According to BLYP, tetragonal Pd9InSn2 [P4/mmm] has a density of states within about 0.4 eV of the Fermi level of 0.616 states/eV per atom.
According to DFT-r2SCAN, monoclinic CoNiAlSi2 [Pm] has a volume of 12.3 Å³/atom.
According to rev-vdW-DF2, rhombohedral As8Te3 [R-3m] ((0001) plane strained biaxially by -4.5%) has a volume of 23.7 Å³/atom.
In the lab, PtCu3 (Pm-3m) shows a formation enthalpy of -43.19 kJ/mol (powder, direct synthesis calorimetry). At the OFR2 level, orthorhombic PtCu3 [Pmm2] shows a formation energy of -0.09 eV/atom.
According to DFT (LDA), hexagonal PbS2 [P63mc] (remark: doubtful: it relaxed to a cell whose proportions differ from the given one's by over 8%) has a volume of 22.0 Å³/atom.
At the DFT-HSE06 level, tetragonal RbNa2VO4 [I-42m] (in the KNa2VO4 lattice) (remark: doubtful) shows a hole mass (harmonic mean over directions) of 3.227 m_e.
At the DFT-r2SCAN level, cubic RhCoInAl [F-43m] (remark: doubtful: the cells may be in different spin or electronic states, so their differences needn't come from the stated change) shows a volume of 14.1 Å³/atom.
According to rev-vdW-DF2, orthorhombic ordered CrSeCl0.5I0.5 [Pmm2] (+3% equibiaxial strain in (001), other strain components zero) has a largest spin moment on one atom of 3.033 μB, an energy relative to the unstrained cell of 15.92 meV/atom and a mean in-plane stress, positive in tension of 3.393 GPa.